Calculated properties

* InGa3Se2S2 in P3m1, Al substituting for In, 1 in 4: PBE+D3(BJ) theoretical widest band gap in the vicinity of the Fermi level 1.070 eV, theoretical occupied-unoccupied gap 1.070 eV
* Si (silicon), (111) face, film thickness: 6.3 Å, termination: H: hybrid DFT (HSE06) theoretical electronic band gap 2.1 eV; vs experiment: bulk Si (diamond structure, Fd-3m): band gap 1.1 eV (0 K)
* 3R-copper scandium oxide, neutral Cu vacancy defect (Vac_Cu), relative to the pure elements, supercell of 28 atoms: DFT-PBEsol defect formation energy 1.2 eV
* tetragonal SrNi2As2 in #139, (001) biaxial strain ε_∥ = +3%, ordered-cell indexing: SCAN density of electronic states g(E) within roughly 0.4 eV on either side of the Fermi level 0.524 states/eV per atom
* rutile germanium oxide(100) slab in #136, film thickness 6.6 Å: MACE-MPA-0 (machine-learned potential) surface energy per unit area 0.9 J/m^2
* rhombohedral In2S3 (indium sulphide) in #166, 2D form, 1 monolayer: DFT (LDA) EA 6.1 eV
* tellurium-I(10-11) slab, film thickness 18.9 Å: rSCAN theoretical electronic band gap 0.0 eV; vs experiment: bulk Te (P3221): band gap 0.33 eV (single crystal, 10 K, absorption edge fitted with exciton theory)
* rhombohedral PbCdSSe in #160, Sb on the Pb site (Sb_Pb), sublattice concentration 1/7: DFT-PBEsol lattice parameter a 4.077 Å, lattice constant c 23.00 Å, average distance from the dopant site to its 3 nearest neighbors 2.639 Å, relative change in volume per atom -0.622 %
* Sn3GeTeS3Se4, sheet: DFT-PBEsol ionization energy 5.8 eV
* cubic Cs2SiF6 (caesium hexafluorosilicate) in #225: DFT (r2SCAN) lattice parameter a 8.866 Å, mass per unit volume 3.888 g/cm³, average nearest-neighbor distance ⟨d_NN⟩ 2.031 Å, average distance from F to the nearest atom 1.704 Å; vs experiment: a = 8.89 Å (K2PtCl6 type (J1_1))
* trigonal TiSn2Se6 in #164, In on the Sn site (In_Sn), 12.5% In-doped: PBE0 (remark: doubtful) total spin moment m_s of the cell 1 μ_B
* Cu (copper), (001) face, film thickness 3.6 Å: DFT-PBEsol surface energy per unit area 1.8 J/m^2; vs experiment: Cu (fcc, Fm-3m): mean surface energy 1.75 J/m²
* tetragonal ordered In0.5Al0.5N(110) slab in #122, film thickness 5.0 Å: hybrid DFT (HSE06) theoretical electronic band gap 1.8 eV; vs experiment: In0.5Al0.5N (alloy, wurtzite, P63mc): optical gap 2.56 eV (film, sputtered on sapphire, degenerate n-type 10^20-10^21 cm-3, Burstein-Moss shifted)
* tetragonal MnFeNi(110) slab in #107, film thickness 5.2 Å: r²SCAN+rVV10 net spin moment 2.5 μ_B/atom
* MgAg2La, (110) slab, thickness t ≈ 10 Å (ordered-cell indices): RPBE theoretical electronic band gap 0.0 eV
* tetragonal LiBGeO4 in #82: DFT-PBE theoretical widest band gap in the vicinity of the Fermi level 4.497 eV, theoretical occupied-unoccupied gap 4.497 eV
* cubic TiPtSi(110) slab in #216, film thickness 10.4 Å: SCAN EA 4.2 eV
* wurtzite BP in P63mc, (10-10) surface, 8.3 Å film: HSEsol ionization energy 5.6 eV
* HfZr3CN3 in I4mm: PET-OMAD-S (machine-learned potential) bulk modulus B 236 GPa
* hexagonal GeSb2Te4 in R-3m, neutral Ge vacancy, 28-atom cell: DFT-PBE average outward displacement of the defect's nearest neighbors -0.054 Å, largest displacement magnitude among host-lattice atoms 0.469 Å
* schiavinatoite (BNbO4), neutral O self-interstitial (O_i), relative to the pure elements, supercell of 36 atoms: SevenNet-l3i5+D3(BJ) (machine-learned potential) defect formation energy 2.6 eV
* Mo2SeS3 in Cm, sheet, 2 layers: HSE06@PBE (remark: doubtful) EA 3.7 eV
* TaSSe in P63mc, sheet, 2 layers: PBE+D3(BJ) density of electronic states g(E) within roughly 0.2 eV on either side of the Fermi level 0.775 states/eV per atom
* CuPt-ordered In0.5Ga0.5Sb(11-20) slab, film thickness 6.7 Å: DFT-PBEsol ionization energy 4.6 eV
* tetragonal Fe2PtNi3(110) slab in #123, film thickness 7.3 Å: DFT-PBEsol average nearest-neighbor distance ⟨d_NN⟩ 2.429 Å, film thickness (nucleus to nucleus) 5.712 Å, shortest interatomic contact 2.395 Å
* As2Se3 in C2/m, sheet, 2 layers: PBE+D3(BJ) conduction-band effective mass 0.13 m_e
* tetragonal HfZrGe2O8 in #119, Al on the Ge site (Al_Ge) (site 1 of 2), sublattice concentration 1/6: DFT (LDA) (remark: doubtful: the moment doesn't fit the electron count, so bands are partly filled on this k-mesh) total spin moment m_s of the cell 0.779 μ_B, maximum site-projected spin moment 0.102 μ_B
* rhombohedral InGaS3(10-10) slab in #155, film thickness 7.4 Å: DFT-PBE ionization energy 6.3 eV
* BiSbSe2Te, neutral Se vacancy defect (Vac_Se) (next to 2 Bi and 1 Sb) in a sheet, 20-site supercell: HSE06@PBE ionization energy 5.0 eV
* trigonal TiS2 (titanium(IV) sulfide) in #164, 2D form, 3L: DFT (r2SCAN) (remark: doubtful) work function Φ 5.9 eV
* monoclinic CdHg5Se3S3 in #6: Stillinger-Weber (force field) bulk modulus B 59 GPa
* CuZnSe2 in R3m: PW91 density of electronic states g(E) within roughly 0.4 eV on either side of the Fermi level 0.482 states/eV per atom